Calculated properties

Pd<sub>3</sub>Cu<sub>3</sub>Ge<sub>2</sub> (space group R-3m), pressurized to 4 GPa by PBE → lattice constant a 4.227 Å, lattice constant c 21.35 Å, density 9.878 g/cm³, mean distance to the nearest neighbour 2.570 Å
InBeN (space group Cmce) by PBEsol → volume 13.2 Å³/atom
NbTi<sub>3</sub>Si<sub>2</sub>Ge<sub>2</sub> (space group Pmmm), +1.5% axial strain along [001] at fixed cross-section by PBE → mean distance to the nearest neighbour 2.633 Å, shortest distance from Ge to its first shell of neighbours 2.635 Å, longest distance from Ge to its first shell of neighbours 2.994 Å
NbWCo<sub>4</sub> (space group P-6m2) by PBEsol → density of states within about 0.4 eV of the Fermi level 1.487 states/eV per atom
anticotunnite cesium selenide, Pnma starting geometry by r²SCAN → energy relative to the Fdd2 structure -66.21 meV/atom
Pb<sub>2</sub>CuTlO<sub>5</sub> (space group P4/mmm) by PBE → density of states within about 0.2 eV of the Fermi level 0.428 states/eV per atom
Ni<sub>3</sub>Fe (space group R-3m), (0001) in-plane biaxial strain of -1% by EAM (force field) → volume 10.9 Å³/atom [lab value: unstrained Ni3Fe (Pm-3m): volume 11.14 Å³/atom (diffraction)]
cuprite cuprous oxide by PBE (remark: without LO-TO splitting) → highest zone-center phonon 603 cm-1 [lab value: highest zone-centre phonon 79 meV (Γ4- (Γ15-) mode)]
SrCa<sub>2</sub>Fe<sub>2</sub>O<sub>5</sub> (space group Immm) by PBE+U → formation energy -2.51 eV/atom
AgCuSn (space group I4/mmm), uniaxially strained by +2% along [110] by PET-MAD-S 1.6 (machine-learned potential) → energy relative to the unstrained cell 1.124 meV/atom, uniaxial stress, positive in tension 0.999 GPa
α-magnesium sulfate, uniaxially strained by -0.75% along [010] by PBE0@PBE → theoretical smallest direct gap 8.801 eV
CuFeSeTe (space group Pmm2), (001) in-plane biaxial strain of -0.8% by rev-vdW-DF2 → longest distance from Se to its first shell of neighbours 2.421 Å, strain normal to the (001) plane 0.729 %
MnNiAl (space group P6<sub>3</sub>/mmc), uniaxially strained by +2% along [1-100] by r²SCAN+rVV10 → density of states within about 0.2 eV of the Fermi level 0.438 states/eV per atom, spin polarisation near the Fermi level -7.80 %, largest spin moment on one atom 3.662 μB
TaNbP2 (space group P-6m2), at 16 GPa by PET-OMAD-S (machine-learned potential) (remark: without LO-TO splitting) → highest zone-center phonon 448 cm-1
MgCdZn<sub>4</sub>O<sub>6</sub> (space group Cm) by PBEsol → volume 12.5 Å³/atom
TiCo<sub>2</sub>Al<sub>3</sub> (space group P-3m1) by PBE → formation energy -0.20 eV/atom